Calculated properties

Q: What does PBE+D3(BJ) give for rhombohedral ordered GaTe0.5Se0.5 (#160) (remark: doubtful)?
A: The density is 5.268 g/cm³ and the lattice constant c is 24.33 Å.

When Ge2N2O (Cmc21) is measured, a = 9.312, b = 5.755, c = 5.105 Å (diffraction, on the paper's own axes).
Q: What does DFT-PBEsol give for orthorhombic Ge2N2O (#36)?
A: The density is 4.539 g/cm³, the mean distance to the nearest neighbour is 1.790 Å, the lattice constant a is 9.344 Å, the lattice constant b is 5.783 Å, the lattice constant c is 5.126 Å and the mean distance from the Ge site to its 4 nearest neighbours is 1.816 Å.

Q: What does DFT-r2SCAN give for Ti3Co3PbSi2 (P-62m)?
A: The density is 7.513 g/cm³, the mean distance to the nearest neighbour is 2.382 Å, the lattice constant a is 6.168 Å, the lattice constant c is 3.916 Å and the mean distance from the Pb site to its 9 nearest neighbours is 2.691 Å.

Q: What does DFT-PBE give for tetragonal CaFe2S4 (#141)?
A: The density is 3.590 g/cm³, the mean distance to the nearest neighbour is 2.379 Å, the lattice constant a is 6.804 Å, the lattice constant c is 11.19 Å and the mean distance from the S site to its 4 nearest neighbours is 2.414 Å.

Q: What does DFT-PBEsol give for cubic InNbO6Sr2 (#225)?
A: The density is 5.887 g/cm³, the mean distance to the nearest neighbour is 2.160 Å, the lattice constant a is 8.145 Å and the mean distance from the Nb site to its 6 nearest neighbours is 1.962 Å.

In the lab, CaNb2O6 (Pbcn) shows a density of 4.76 g/cm³ (from XRD lattice parameters).
Task: estimate the DFT-PBE result for cubic calcium metaniobate (CaNb2O6) (#225).
Answer: density 4.331 g/cm³, mean distance to the nearest neighbour 2.067 Å, lattice constant a 7.903 Å and mean distance from the Nb site to its 6 nearest neighbours 1.976 Å

Task: estimate the DFT-PBE result for rhombohedral Au3In2Pd3 (#166).
Answer: density 13.30 g/cm³, mean distance to the nearest neighbour 2.784 Å, lattice constant a 4.621 Å, lattice constant c 23.09 Å and mean distance from the In site to its 10 nearest neighbours 2.917 Å

Task: estimate the DFT-r2SCAN result for TaWNb (Amm2).
Answer: density 14.73 g/cm³, mean distance to the nearest neighbour 2.793 Å, lattice constant a 3.240 Å, lattice constant b 4.620 Å, lattice constant c 13.79 Å and mean distance from the Nb site to its 8 nearest neighbours 2.821 Å

Task: estimate the DFT-r2SCAN result for hexagonal ordered Si0.5Sn0.5 (#186).
Answer: density 4.484 g/cm³, mean distance to the nearest neighbour 2.600 Å, lattice constant a 4.238 Å, lattice constant c 6.990 Å and shortest distance from Sn to another atom 2.600 Å

Task: estimate the DFT-PBEsol result for rhombohedral Al2GaO6Sc (#146) (R3 atomic arrangement with 50% mixed pairs).
Answer: density 4.583 g/cm³, mean distance to the nearest neighbour 1.906 Å, lattice constant a 4.972 Å and lattice constant c 26.88 Å

Q: What does DFT-r2SCAN give for trigonal As4BGa2In (#156)?
A: The density is 5.366 g/cm³, the mean distance to the nearest neighbour is 2.343 Å, the lattice constant a is 3.920 Å, the lattice constant c is 13.13 Å and the mean distance from the As site to its first shell of neighbours is 2.400 Å.

Task: estimate the PBE+D3(BJ) result for tetragonal BiHgPZn2 (#99).
Answer: density 7.855 g/cm³, mean distance to the nearest neighbour 2.645 Å, lattice constant c 8.405 Å and mean distance from the Bi site to its 5 nearest neighbours 2.963 Å

Task: estimate the rev-vdW-DF2 result for trigonal GaIInSb (#156).
Answer: density 4.912 g/cm³, mean distance to the nearest neighbour 2.896 Å, lattice constant a 4.167 Å, lattice constant c 19.48 Å and mean distance from the I site to its 3 nearest neighbours 3.068 Å

As measured, unstrained Nb3Al (A15, Pm-3n) has a density of 7.3 g/cm³.
Q: What does DFT-PBE give for Cr3Si-type triniobium aluminide (uniaxial strain ε = +0.5% along [110]) (remark: doubtful: the cells may differ in a second way, such as a distortion that only some of them made, so their differences needn't come from the stated change)?
A: The density is 7.262 g/cm³, the mean distance to the nearest neighbour is 2.660 Å, the shortest distance from Nb to its first shell of neighbours is 2.583 Å, the longest distance from Nb to its first shell of neighbours is 3.230 Å and the mean transverse strain is -0.326 %.

Task: estimate the DFT-PBEsol result for cubic Cd2GaTb (#225).
Answer: density 8.773 g/cm³, mean distance to the nearest neighbour 3.032 Å, lattice constant a 7.002 Å and mean distance from the Cd site to its 8 nearest neighbours 3.032 Å

Task: estimate the DFT-PBE result for trigonal AlN2Y (#156).
Answer: density 4.133 g/cm³, mean distance to the nearest neighbour 1.991 Å, lattice constant a 3.485 Å, lattice constant c 5.496 Å and mean distance from the Y site to its 4 nearest neighbours 2.206 Å

Q: What does DFT-PBE give for rhombohedral Ag4As2Ca (#166)?
A: The density is 7.271 g/cm³, the mean distance to the nearest neighbour is 2.764 Å, the lattice constant a is 4.587 Å, the lattice constant c is 23.37 Å and the mean distance from the As site to its 10 nearest neighbours is 2.967 Å.

Q: What does DFT-PBE give for trigonal LiORbS (#156)?
A: The density is 2.485 g/cm³, the mean distance to the nearest neighbour is 2.133 Å, the lattice constant a is 4.628 Å, the lattice constant c is 10.12 Å and the mean distance from the Rb site to its first shell of neighbours is 3.102 Å.

Q: What does DFT-PBE give for orthorhombic As4Ga2NPSb4 (#21)?
A: The density is 5.211 g/cm³, the mean distance to the nearest neighbour is 2.467 Å, the lattice constant a is 6.466 Å, the lattice constant b is 15.14 Å, the lattice constant c is 6.321 Å and the mean distance from the Sb site to its first shell of neighbours is 2.285 Å.

Q: What does DFT-r2SCAN give for tetragonal HfO6Sr2Zr (#123)?
A: The density is 6.363 g/cm³, the mean distance to the nearest neighbour is 2.233 Å, the lattice constant a is 4.132 Å, the lattice constant c is 8.267 Å and the mean distance from the Sr site to its 12 nearest neighbours is 2.922 Å.

Q: What does DFT-PBEsol give for orthorhombic Nb2O13Pb4Sn2 (#44)?
A: The density is 8.132 g/cm³, the mean distance to the nearest neighbour is 2.068 Å, the lattice constant a is 7.453 Å, the lattice constant b is 7.528 Å, the lattice constant c is 10.63 Å and the mean distance from the Nb site to its 5 nearest neighbours is 1.972 Å.

Measurements on CaTiO3 (Pm-3m) find a = 3.81 Å (perovskite (E2_1), indexed as cubic perovskite type). Measurements on CaTiO3 (Pnma) find a density of 4.02 g/cm³ (298 K).
Q: What does DFT-PBEsol give for cubic calcium titanium oxide?
A: The density is 3.973 g/cm³, the mean distance to the nearest neighbour is 2.081 Å, the lattice constant a is 3.844 Å and the mean distance from the Ca site to its 12 nearest neighbours is 2.718 Å.

Task: estimate the DFT-PBE result for tetragonal PZT 50/50 (Pb2ZrTiO6) (#99).
Answer: density 7.559 g/cm³, mean distance to the nearest neighbour 2.047 Å, lattice constant a 5.673 Å and shortest distance from Pb to another atom 2.534 Å

Task: estimate the DFT-PBE result for cubic ordered GaAs0.75P0.25 (#215).
Answer: density 4.835 g/cm³, mean distance to the nearest neighbour 2.438 Å, lattice constant a 5.684 Å and mean distance from the Ga site to its 4 nearest neighbours 2.461 Å

Task: estimate the DFT (LDA) result for monoclinic Al2As4BIn (#6).
Answer: density 4.728 g/cm³, mean distance to the nearest neighbour 2.283 Å, lattice constant a 5.605 Å, lattice constant b 3.856 Å, lattice constant c 7.789 Å and β of the conventional cell 90.09 °

Q: What does DFT-PBEsol give for hexagonal CGa2O (#187)?
A: The density is 5.992 g/cm³, the mean distance to the nearest neighbour is 2.015 Å, the lattice constant a is 3.489 Å, the lattice constant c is 4.401 Å and the mean distance from the Ga site to its 5 nearest neighbours is 2.089 Å.

Task: estimate the DFT-PBE result for trigonal copper indium oxide (CuInO2) (#156).
Answer: density 6.072 g/cm³, mean distance to the nearest neighbour 2.086 Å, lattice constant a 3.477 Å, lattice constant c 5.495 Å and mean distance from the In site to its 4 nearest neighbours 2.141 Å

As measured, MnTe (hexagonal, P63/mmc) has a density of 6 g/cm³ (298 K).
Q: What does DFT-PBE give for rhombohedral manganese(II) telluride (MnTe) (#166)?
A: The density is 6.281 g/cm³, the mean distance to the nearest neighbour is 2.890 Å, the lattice constant a is 4.080 Å, the lattice constant c is 10.04 Å and the mean distance from the Te site to its 6 nearest neighbours is 2.890 Å.

Experimentally, unstrained CuZr (amorphous) has a density of 7.3 g/cm³ (melt-spun metallic glass ribbon).
Task: estimate the DFT-r2SCAN result for CsCl-type CuZr ((001) in-plane biaxial strain of -1.5%).
Answer: density 7.490 g/cm³, mean distance to the nearest neighbour 2.815 Å, shortest distance from Zr to its first shell of neighbours 2.815 Å, longest distance from Zr to its first shell of neighbours 2.815 Å and strain normal to the (001) plane 2.565 %

Task: estimate the DFT-PBE result for tetragonal NbO6Pb2Sn (#123).
Answer: density 8.491 g/cm³, mean distance to the nearest neighbour 2.207 Å, lattice constant a 4.135 Å, lattice constant c 8.260 Å and mean distance from the Sn site to its 6 nearest neighbours 2.096 Å

Q: What does DFT-PBEsol give for tetragonal GaN3Sc2 (#123)?
A: The density is 5.231 g/cm³, the mean distance to the nearest neighbour is 2.169 Å, the lattice constant a is 3.116 Å, the lattice constant c is 13.19 Å and the mean distance from the Ga site to its 6 nearest neighbours is 2.193 Å.

Q: What does DFT-PBEsol give for trigonal ordered GaP0.5Sb0.5 (#156)?
A: The density is 5.023 g/cm³, the mean distance to the nearest neighbour is 2.434 Å, the lattice constant a is 4.068 Å, the lattice constant c is 6.739 Å and the mean distance from the Ga site to its 4 nearest neighbours is 2.507 Å.